First-principles data

Q: What does DFT (PBE) give for a sheet of Ca2FeO3Cl (+1% biaxial strain in its plane)?
A: The work function is 4.79 eV.

Q: What does DFT (PBE) give for a sheet of MnNiP2S6?
A: The largest spin moment on one atom is 4.293 μB.

In experiments on AgTe (Pnma), the volume is 25.74 Å³/atom (diffraction).
Q: What does DFT (PBE) give for cubic AgTe in Fm-3m?
A: The volume is 25.0 Å³ per atom.

Task: estimate the MACE-MPA-0 (machine-learned potential) result for tetragonal KFe2Sb2 in I4/mmm.
Answer: lowest optical phonon at the zone centre (negative if imaginary) 72.31 cm⁻¹

Q: What does DFT (PBE) give for rhombohedral WTeS6 in R-3?
A: The energy of formation is 0.02 eV per atom.

Q: What does DFT (LDA) give for orthorhombic Ni2AgCuIn2 in Amm2?
A: The density of states within about 0.2 eV of the Fermi level is 0.464 states/eV per atom.

Task: estimate the PBEsol+SOC result for tetragonal Mn2AsCl in P4mm (+2.4% biaxial strain in the (001) plane).
Answer: largest spin moment on one atom 3.590 μB

As measured, BeTe (zinc blende, F-43m) has a smallest direct gap of 4.1 eV (300 K, optical reflection).
Q: What does PBE+D3(BJ) give for wurtzite BeTe in P6_3mc?
A: The calculated smallest direct gap is 2.815 eV.

Q: What does DFT (PBEsol) give for cubic Zn4SnSiO8 in F-43m (+2.4% shear strain between [110] and [001]) (remark: doubtful)?
A: The hole mass (harmonic mean over directions) is 2.311 m_e.

When unstrained WO3 (P21/c) is measured, the band gap is 2.75 eV (crystalline).
Q: What does DFT (r2SCAN) give for tetragonal WO3 in P-42_1m (-1.2% biaxial strain in the (001) plane)?
A: The calculated band gap is 1.24 eV.

Q: What does SCAN give for tetragonal CsSc2P2 in I4/mmm?
A: The density of states within about 0.2 eV of the Fermi level is 0.604 states/eV per atom.

Task: estimate the PBE+D3 result for Ba2SI2 in Ibam.
Answer: calculated band gap 2.75 eV

Q: What does PBEsol+D3(BJ) give for Al3InN4 in Pm-3m (at 3 GPa)?
A: The mean electron mass is 0.36 electron masses.

Task: estimate the DFT (PBEsol) result for MoB2 in P63/mmc.
Answer: density of states within about 0.4 eV of the Fermi level 0.280 states/eV per atom

Q: What does PET-OMat-S (machine-learned potential) give for AuSbTe2 in R3m?
A: The energy of formation is 0.06 eV per atom.

Q: What does DFT (r2SCAN) give for Pb3ZnS3Se in Pm?
A: The energy of formation is -0.58 eV per atom.

Task: estimate the DFT (r2SCAN) result for cubic Co4HfAl3 in Im-3m.
Answer: energy of formation -0.46 eV per atom

Measurements on AlTaO4 (Pbcn) find a = 4.473, b = 11.308, c = 4.775 Å (diffraction, on the paper's own axes). Measurements on unstrained AlTaO4 (alumotantite, Pbcn) find a density of 7.47 g/cm³.
Q: What does DFT (PBE) give for AlTaO4 in Pbcn (-2% biaxial strain in the (100) plane)?
A: The lattice constant a is 4.594 Å, the lattice constant b is 11.16 Å, the lattice constant c is 4.709 Å, the density is 7.477 g/cm³, the mean distance to the nearest neighbour is 1.886 Å and the shortest distance from Al to its first shell of neighbours is 1.872 Å.

In experiments on unstrained Ta2Se8I (I422), the optical gap is 0.25 eV (charge density wave state, full gap 2Delta, optical conductivity).
Task: estimate the DFT (PBEsol) result for Ta2Se8I in I422 (+0.8% biaxial strain in the (001) plane).
Answer: calculated band gap 0.00 eV

Q: What does DFT (PBE) give for a sheet of Hf3ZrSe7Te (+4.8% biaxial strain in its plane)?
A: The ionization potential is 5.41 eV.

Q: What does MACE-MPA-0 (machine-learned potential) give for tetragonal CsBiO2 in P4mm?
A: The volume is 24.7 Å³ per atom.

Q: What does PET-OMat-S (machine-learned potential) give for Zn2SSe in Cm?
A: The shear modulus (Hill average) is 30.38 GPa and the Young's modulus (Hill average) is 78.28 GPa.

Task: estimate the DFT (PBEsol) result for Nb3VO8 in Cmmm (+1.2% uniaxial strain along [001]).
Answer: net moment 0.27 μB per atom

Task: estimate the PET-MAD-S 1.6 (machine-learned potential) result for orthorhombic In3PAsSb in Imm2.
Answer: lowest optical phonon at the zone centre (negative if imaginary) 47.44 cm⁻¹